Simulation summary

ZrTa3Ga2 (space group Fmm2) | PET-OMAD-S (machine-learned potential) | average volume per atom: 17.2 A^3/atom
AgAl7 (space group R-3m) | PBEsol | average volume per atom: 16.2 A^3/atom
LuCoO3 perovskite (space group Pnma) | PBEsol | average volume per atom: 9.8 A^3/atom [observed: volume 10.01 Å³/atom (diffraction)]
LiAgPbMnCl6 (space group R3) | HSE06 | average volume per atom: 25.6 A^3/atom
BaLaCuS3 (space group P21/m) | r2SCAN | average volume per atom: 26.4 A^3/atom
Sn2SbTeSe3 (space group C2) | PBEsol | average volume per atom: 29.0 A^3/atom
MgRhSb (space group F-43m) | PBEsol | average volume per atom: 19.7 A^3/atom
Ti3Ag2Al (space group P4/mmm) | PBEsol | average volume per atom: 16.1 A^3/atom
Ga2Al3O8 (space group C2/m) | MACE-MPA-0 (machine-learned potential) | average volume per atom: 10.1 A^3/atom
La3Y5O12 (space group Pm) | MACE-MPA-0 (machine-learned potential) | average volume per atom: 14.3 A^3/atom
IrPt3Sb8 (space group R-3) | r2SCAN | average volume per atom: 22.8 A^3/atom
NbCo2Ga (space group Fm-3m) | SCAN | average volume per atom: 13.0 A^3/atom [observed: volume 13.17 Å³/atom (diffraction)]
Al3In2P2Sb3 (space group Imm2) | PET-OMat-S (machine-learned potential) | average volume per atom: 28.3 A^3/atom
Ti3VAl2N2 (space group P3m1) | PBEsol | average volume per atom: 12.5 A^3/atom
HfSnO4 (space group P2/c) | SevenNet-0 (machine-learned potential) | average volume per atom: 12.4 A^3/atom
Al5S8 (space group F-43m) | PBEsol | average volume per atom: 18.2 A^3/atom
Sc4SbTe2S2 (space group C2/m) | PET-OMat-S (machine-learned potential) | average volume per atom: 24.5 A^3/atom
La3ScLu4S12 (space group Pm) | r2SCAN | average volume per atom: 23.6 A^3/atom
Cs2Ba2AsSb (space group P4mm) | HSE06 | average volume per atom: 49.7 A^3/atom
CsYCdBr6 (space group P312) | HSE06 | average volume per atom: 41.6 A^3/atom
Sr2Sc4S5O3 (space group Amm2) | r2SCAN | average volume per atom: 18.4 A^3/atom
TlGeF2Br (space group P21/m) | rVV10 | average volume per atom: 23.9 A^3/atom
CuO2 (space group R-3m) | r2SCAN+D3(BJ) | average volume per atom: 9.7 A^3/atom [observed: CuO2 (Fmmm): volume 18.93 Å³/atom (diffraction)]
Fe7Co (space group Fm-3m) | PBEsol (remark: doubtful) | average volume per atom: 10.0 A^3/atom
La3YCo2In2 (space group Cm) | PET-OMat-S (machine-learned potential) | average volume per atom: 26.7 A^3/atom
Y4SnSbSe2 (space group P2/m) | PBEsol | average volume per atom: 26.0 A^3/atom
Mg3BN3 (space group P63/m) | HSE06 | average volume per atom: 10.0 A^3/atom [observed: Mg3BN3 (P63/mmc): volume 12.46 Å³/atom (diffraction)]
InGa2P2Sb (space group Cm) | r2SCAN | average volume per atom: 24.6 A^3/atom
Hf6AlN (space group R-3) | PET-OMAD-S (machine-learned potential) | average volume per atom: 18.7 A^3/atom
SrHF (space group P4/nmm) | HSE06 | average volume per atom: 16.6 A^3/atom
In2AsPS4Se4 (space group C2) | r2SCAN | average volume per atom: 27.6 A^3/atom
TaVCrC2 (space group R3m) | PBEsol | average volume per atom: 10.5 A^3/atom